DFT results

crystal, space group, case, lab value, theory, remark, result
Hf2NbCr2C5, R3m, spins ferromagnetic, -, DFT-PBE, -, lattice constant a 3.167 Å; lattice constant c 36.97 Å; density 9.527 g/cm³; mean distance to the nearest neighbour 2.182 Å
trigonal InAgB2C2, P-3m1, -, -, DFT-PBEsol, -, density of states within about 0.2 eV of the Fermi level 0.184 states/eV per atom
tetragonal Ba2ZrSnO6, P4/mmm, (001) plane strained biaxially by -2.4%, "unstrained BaZr0.5Sn0.5O3 (alloy, Pm-3m): band gap 4.2 eV (UV-vis diffuse reflectance at room temperature)", HSE06@PBE, -, calculated smallest direct gap 4.571 eV
orthorhombic Na2Re2NiO7, Cmcm, -, -, PBE+U, -, lattice constant a 19.33 Å; lattice constant b 5.620 Å; lattice constant c 5.600 Å
tetragonal KYSn2O6, P4/mmm, -, -, MACE-MPA-0 (machine-learned potential), -, energy of formation -2.2 eV/atom
cubic Ba2ZrTiO6, Fm-3m, "under uniaxial strain of +1.5% in the [110] direction, other dimensions fixed", -, DFT-r2SCAN, -, "hole mass (harmonic mean over directions) 1.261 m_e; energy relative to the unstrained cell 2.991 meV/atom; uniaxial stress, positive in tension 4.556 GPa"
tetragonal lanthanum orthoarsenate, I41/amd, under 12 GPa, -, DFT (LDA), -, lowest optical phonon at the zone centre (negative if imaginary) -92.31 cm⁻¹; mean electronic relative permittivity 3.755; long-wavelength refractive index (mean over directions) 1.938; birefringence (extraordinary less ordinary index) 0.074
InGa4AlP6, P3m1, -, -, MACE-MPA-0 (machine-learned potential), without LO-TO splitting, top optical phonon 419 cm-1
GeSi2O6, C222, at 6 GPa, -, rigid-ion Morse (force field), -, volume 14 Å³/atom
monoclinic TaWMoAsP2, Cm, -, -, WC, -, density of states within about 0.4 eV of the Fermi level 0.412 states/eV per atom
monoclinic copper(II) diselenite, C2/c, (010) plane strained biaxially by +1.5%, "CuSe2O5 (C2/c): ordered moment 0.52 μB (for Cu, at 6 K, by neutron diffraction, on a single crystal)", LDA+U, not the ground state, largest spin moment on one atom 0.000 μB
cubic Ga2PAs, F-43m, -, -, DFT-r2SCAN, doubtful: it includes the strain energy of another functional's geometry, energy of formation -0.5 eV/atom
Pb2TiSnO6, I4mm, at 3 GPa, -, DFT-PBE, doubtful: the cell's symmetry or starting geometry may have kept it from a lower structure, volume 14 Å³/atom
CdCoF4, Cmmm, spins alternating (110) planes, -, PBEsol+U, -, largest spin moment on one atom 2.805 μB
rhombohedral zinc telluride, R3m, -, "ZnTe (F-43m): shear modulus 23.5 GPa, Young's modulus 61.1 GPa, Poisson's ratio 0.3, longitudinal speed of sound 3.8 km/s (298 K)", PET-OMat-S (machine-learned potential), -, shear modulus (Hill average) 18.69 GPa; Young's modulus (Hill average) 48.70 GPa; energy relative to the wurtzite structure -1.75 meV/atom; Poisson's ratio (Hill average) 0.303; longitudinal speed of sound in a polycrystal 3.491 km/s; transverse speed of sound in a polycrystal 1.856 km/s
trigonal Mg2ZnO3, P-3m1, -1.5% [0001] uniaxial strain, -, DFT-PBEsol, -, static permittivity 13
Hf4CN3, Cmmm, -, -, DFT-PBEsol, -, energy of formation -1.7 eV/atom
tetragonal In2PAs, P-4m2, +2% [001] uniaxial strain, -, GFN1-xTB (tight binding), -, "energy relative to the unstrained cell 1.325 meV/atom; uniaxial stress, positive in tension 0.780 GPa"
SiGe, R-3m, -, -, DFT-PBE, -, lattice constant a 3.967 Å; lattice constant c 19.45 Å; density 3.785 g/cm³; mean distance to the nearest neighbour 2.420 Å; shortest distance from Ge to its first shell of neighbours 2.431 Å; longest distance from Ge to its first shell of neighbours 2.452 Å
Ti2SnMoS8, C2/m, +5.4% shear strain between [010] and [100], -, PBE+SOC, -, density of states within about 0.4 eV of the Fermi level 0.406 states/eV per atom
trigonal CoAg, P3m1, (0001) plane strained biaxially by -0.5%, -, optB88-vdW, -, density of states within about 0.2 eV of the Fermi level 0.609 states/eV per atom; mean Fermi velocity 4.588 10⁵ m/s; spin polarisation near the Fermi level -50.39 %; largest spin moment on one atom 1.660 μB
Sc3In2N5, C2/m, -, -, DFT-PBE, -, mean distance from the In site to its 6 nearest neighbours 2.331 Å
monoclinic InPS2Te2, C2, "ε_biax = -3% in the (001) plane, all other strains zero", -, HSE06@PBE, "doubtful: the step to a band edge, which was taken from another method's bands, may not hold here", calculated band gap 0.8 eV
rock salt lanthanum monosulphide, Fm-3m, -, -, DFT-PBEsol, -, density of states within about 0.2 eV of the Fermi level 0.532 states/eV per atom; mean Fermi velocity 7.450 10⁵ m/s